Computed values

We ran PBE+D3 on In₂GaSeS₃ (P3m1, #156) (P = 3 GPa) and found that its density of states within about 0.2 eV of the Fermi level is 0.439 states/eV per atom. When AlCl3 (Pm-3m) is calculated with GGA-PBE, the formation energy is -1.25 eV/atom. In the lab, AlCl3 (C2/m) shows a formation enthalpy of -163.8 kcal/mol (298 K). When zirconium orthosilicate (P4̄m2, #115) is calculated with GGA-PBEsol, the density is 5.062 g/cm³, the mean distance to the nearest neighbour is 1.882 Å, the lattice constant a is 3.319 Å, the lattice constant c is 5.459 Å and the mean distance from the Si site to its 4 nearest neighbours is 1.817 Å. When ZrSiO4 (phase not stated) is measured, the density is 4.6 g/cm³ (tetragonal). When delta-tungsten mononitride is calculated with SevenNet-0 (machine-learned potential), the bulk modulus is 391 GPa. When it is measured, the bulk modulus is 342 GPa (powder, hydrostatic volume compression). We ran GGA-PBEsol on corundum-type indium sesquioxide (R3̄c, #167) (remark: doubtful) and found that its mean electronic relative permittivity is 5.103 and its long-wavelength refractive index (mean over directions) is 2.259. When In2O3 (Ia-3) is measured, the electronic permittivity is 3.95. When In2O3 (cubic, Tl2O3 type, Ia-3) is measured, the refractive index is 2.08 (at 589.3 nm). When MgMn₈O₁₃ (R3̄, #148) is calculated with PBE+U, the formation energy is -1.90 eV/atom. When CrFeCo₂N₄ (Cm, #8) is calculated with SCAN, the density of states within about 0.2 eV of the Fermi level is 0.679 states/eV per atom. When yttrium oxyorthogermanate (C2/c, #15) (biaxially strained by +1.6% in the (001) plane) is calculated with PET-OMAD-S (machine-learned potential), the volume is 14.2 Å³/atom. When unstrained Y2GeO5 (C2/c) is measured, the volume is 14.09 Å³/atom (300 K, diffraction).